First-principles data

MnCoGa₄ (P4₂/mmc, no. 131); r2SCAN meta-GGA; largest atomic moment 3.15 μB; magnetisation 0.21 T; size of the spin polarisation at Fermi level 11 %
FeRh3PdAl3 (R-3m); r2SCAN meta-GGA; formation energy -0.86 eV/atom
Mn₂O₂(SeO₃) (P2₁/m, no. 11); r2SCAN+U+rVV10; density 4.69 g/cm³
MnSb2O6 (P42/mnm); r2SCANh; net magnetic moment 0.00 μB/atom; vs measured: MnSb2O6 (trigonal chiral layered, P321): saturation moment per atom = 0.5444 μB (powder, in a saturating field, 2.4 K, pulsed-field magnetisation)
NaFeO2 (Pna21); r2SCAN+U+rVV10; largest atomic moment 3.70 μB; magnetisation 0.00 T; lead of parallel spins over the best other order -283 meV per magnetic atom; vs measured: ordered moment = 4.2 μB (β, for Fe, 290 K); NaFeO2 (R-3m): saturation moment per atom = 1.25 μB (in a saturating field, pulsed-field magnetization to 25 T)
YbCuSb (P63/mmc); r2SCAN meta-GGA; calculated band gap 0.00 eV
Mg₂Ru₄IrSi₃ (R3m, no. 160); r2SCAN meta-GGA; density 9.30 g/cm³; cohesive energy 5.51 eV/atom; states at Fermi level 0.54 per eV per atom
K₄Co₃FeO₈ (P4mm, no. 99); r2SCAN+U; volume 14.4 Å³/atom
LiAl(PO₄)(OH) (P1̄, no. 2); r2SCAN meta-GGA; net magnetic moment 0.00 μB/atom
TaBeGe (P6₃/mmc, no. 194); r2SCAN meta-GGA; net magnetic moment 0.00 μB/atom
Th₂Ni₂In (P4/mbm, no. 127); r2SCAN meta-GGA; shear modulus 37 GPa; Young's modulus 98 GPa
beryllium carbonate (BeCO₃) (R3, no. 146); HSE06 hybrid DFT; calculated least direct gap 7.28 eV; density 1.77 g/cm³
LaAuTe (Pnma, no. 62); DFT (PBE); formation energy -1.16 eV/atom
lanthanum rhodate (LaRhO₃) (Pnma, no. 62); r2SCANh; volume 12.4 Å³/atom; vs measured: volume = 12.43 Å³/atom (294 K, diffraction)
ferrous fluoride (FeF₂) (C2/m, no. 12); r2SCAN+U; formation energy -2.42 eV/atom; vs measured: FeF2 (rutile type, P42/mnm): formation enthalpy = -705.8 kJ/mol (298 K)
CuNbS₃ (C2/m, no. 12); r2SCAN+rVV10; calculated excess of a free layer's least direct gap over its band gap 0.01 eV; depth of a free layer's highest filled level below the vacuum's 6.08 eV; step in the vacuum level across a free layer 0.00 eV; calculated excess of a free layer's band gap over the crystal's 0.20 eV; net moment of a free layer 0 μB per nm²
copper iron sulfide (CuFeS₂) (P4̄2m, no. 111); r2SCAN meta-GGA (remark: the magnetic order is undecided); largest atomic moment 3.21 μB; magnetisation 0.00 T; vs measured: CuFeS2 (chalcopyrite, I-42d): ordered moment = 3.9 μB (for Fe)
La₃Sn₂I (C2/m, no. 12); DFT (PBE); volume 35.9 Å³/atom
PtBS (P21/c); r2SCAN meta-GGA; volume 13.5 Å³/atom
gadolinium ditelluride (GdTe₂) (P4/nmm, no. 129); r2SCAN meta-GGA; formation energy -1.36 eV/atom
zirconium triiodide (ZrI₃) (P6₃/mcm, no. 193); r2SCAN+rVV10; density 5.18 g/cm³; energy above competing phases -53 meV/atom; cohesive energy 3.69 eV/atom; states at Fermi level 0.35 per eV per atom; vs measured: density = 5.18 g/cm³ (hexagonal)
K₄MgTe₃O₁₂ (R3̄m, no. 166); HSE06 hybrid DFT; calculated band gap 3.22 eV
Ba4As2O (I4mm); HSE06 hybrid DFT; calculated least direct gap 1.23 eV
HfNi4Al8 (I4/mmm); r2SCAN meta-GGA; net magnetic moment 0.00 μB/atom
Na₂MnCl₄ (Fd3̄m, no. 227); DFT (PBE); largest atomic moment 4.22 μB; magnetisation 0.00 T; lead of parallel spins over the best other order -1 meV per magnetic atom
LuVO₃ (Fddd, no. 70); r2SCAN+U; formation energy -3.16 eV/atom
lithium aluminum oxide (LiAlO₂) (P6₃mc, no. 186); DD-r2SCANH; calculated band gap 10.64 eV
K8Li8Cd3S11 (I-4m2), compare: mixture; DFT-LDA; calculated band gap in LDA 1.44 eV
CdHfS₃ (R3̄, no. 148); r2SCAN+rVV10; formation energy -1.36 eV/atom
BaCaBiScO₆ (F4̄3m, no. 216); HSE06 hybrid DFT; calculated least direct gap 3.78 eV
Na2BaS2 (P-3m1); r2SCAN meta-GGA; formation energy -1.73 eV/atom
copper monosulfide (CuS) (I4/mmm, no. 139); DFT (PBE); volume 17.5 Å³/atom; vs measured: CuS (P63/mmc): volume = 16.82 Å³/atom (55 K, diffraction)